Calculated properties

CaSnCl4 (P4/nmm), at 1 GPa
functional: GLLB-SC
mean electron mass: 0.74 electron masses

monoclinic Hf3ZrS5Se3 (Pm)
functional: GLLB-SC
hole mass (harmonic mean over directions): 0.353 m_e

La2NiSiO6 (P4/mmm), at 9 GPa
functional: PBEsol
remark: not the ground state
change in volume: -3.969 %

Ge2STe (Cm), -1.5% biaxial strain in the (100) plane
functional: MACE-MPA-0 (machine-learned potential)
volume: 24.6 Å³ per atom

cubic AuCuPtSn (F-43m)
functional: PBE
volume: 16.9 Å³ per atom

trigonal ordered Ge0.25Si0.75O2 (P321), ε_biax = +1% in the (0001) plane
functional: rigid-ion Morse (force field)
energy relative to the unstrained cell: 1.709 meV/atom
mean in-plane stress, positive in tension: 1.465 GPa

hexagonal Ga2NI (P-6m2), lattice fixed to that of Ga2NBr
functional: rVV10
density of states within about 0.2 eV of the Fermi level: 0.200 states/eV per atom

monoclinic LuNbO4 (P2/c), lattice fixed to that of InNbO4
functional: PBEsol
remark: without LO-TO splitting
top optical phonon: 811 cm⁻¹

monoclinic CdSnO3 (C2/m), -3% biaxial (001) strain at constant perpendicular cell length
functional: r2SCAN
remark: doubtful
hole mass (harmonic mean over directions): 4.346 m_e
energy relative to the unstrained cell: 22.04 meV/atom

Sr2TiNbO6 (P4/mmm), +2.4% uniaxial strain along [001], other dimensions held
functional: PBE
density of states within about 0.2 eV of the Fermi level: 0.197 states/eV per atom

orthorhombic HfZr2TiO8 (C222)
functional: MACE-MPA-0+D3(BJ) (machine-learned potential)
energy of formation: -3.49 eV per atom

monoclinic CuSe2O5 (C2/c), ε_biax = -1.5% in the (010) plane
functional: r²SCAN+D3(BJ)
remark: not the ground state
volume: 13.3 Å³ per atom
experiment: unstrained CuSe2O5 (C2/c): volume 13.97 Å³/atom (292 K, diffraction)

marcasite-type RuSb2, ε_biax = +2% in the (001) plane
functional: r2SCAN
volume: 22.1 Å³ per atom
experiment: unstrained RuSb2 (Pnnm): volume 21.05 Å³/atom (diffraction)

In4PAs3 (P-43m), +1.6% uniaxial strain along [111], other dimensions held
functional: HSE06
calculated smallest direct gap: 0.303 eV

B2 ZrRu (Pm-3m)
functional: SCAN
density of states within about 0.2 eV of the Fermi level: 0.242 states/eV per atom
mean Fermi velocity: 7.629 10⁵ m/s

monoclinic Ti4CN3 (C2/m), ε_biax = +1% in the (010) plane
functional: PBE
density of states within about 0.2 eV of the Fermi level: 0.386 states/eV per atom
energy relative to the unstrained cell: 3.417 meV/atom
mean in-plane stress, positive in tension: 5.614 GPa